DFT results

Within HSE06, ScCuPb in P6_3mc, hexagonal is found to have a calculated VBM–CBM gap of 0.00 eV.
Ca2La2Pd2CuAg in Cm, monoclinic was studied in HSE12s+SOC, where its calculated VBM–CBM gap equals 0.00 eV.
Within HSEsol+SOC, CaAg6Ge2 in P4/mmm, tetragonal is found to have a calculated VBM–CBM gap of 0.00 eV.
When UO3 (P-3m1) is measured, the band gap is 2.26 eV (film, UV-vis spectroscopy). Within PBEsol, α-UO3 in P-3m1 is found to have a calculated VBM–CBM gap of 1.77 eV.
C8H12N4 in P-1, triclinic (+1.2% strain applied along the [001] axis) was studied in SCAN0, where its calculated VBM–CBM gap equals 5.87 eV.
Cd5HgS3TeSe2 in Cm (-0.8% biaxial strain in the (001) plane) was studied in HSE06, where its calculated VBM–CBM gap equals 1.06 eV.
Within HSE06+D3(BJ), C12H24N2S2 in P-1, triclinic (1.5 GPa) is found to have a calculated VBM–CBM gap of 2.91 eV.
ZrTi2C3 in Immm, orthorhombic (sheared by +2.4% between the [100] and [001] axes) was studied in PBEsol, where its calculated VBM–CBM gap equals 0.00 eV.
Within HSE06, CrPt2 in Cm, monoclinic (same cell size and shape as CrIr2) is found to have a calculated VBM–CBM gap of 0.00 eV.
Measurements on ZrTe3 (monoclinic, P21/m) find a band gap of 0 eV (a metal, no gap). Within PBEsol, zirconium tritelluride in P4/mmm, tetragonal is found to have a calculated VBM–CBM gap of 0.00 eV.
InPt5Pd2 in I4/mmm was studied in LDA+SOC, where its calculated VBM–CBM gap equals 0.00 eV.
Within r²SCAN, PbTiS3 in Pm-3m, cubic is found to have a calculated VBM–CBM gap of 0.00 eV.
Sr2Ca3Pt2 in C2/m, monoclinic was studied in r²SCAN, where its calculated VBM–CBM gap equals 0.00 eV.
Cd3HgS2Se2 in R3m, rhombohedral was studied in GW (G0W0 from r²SCAN), where its calculated VBM–CBM gap equals 1.07 eV.
Pd3Pb in Pm-3m was studied in v2-sregTM, where its calculated VBM–CBM gap equals 0.00 eV.
Sn5Ge3O8 in P4mm, tetragonal ((001) biaxial strain, ε = -2.4%) was studied in HSE06@PBE, where its calculated VBM–CBM gap equals 0.73 eV.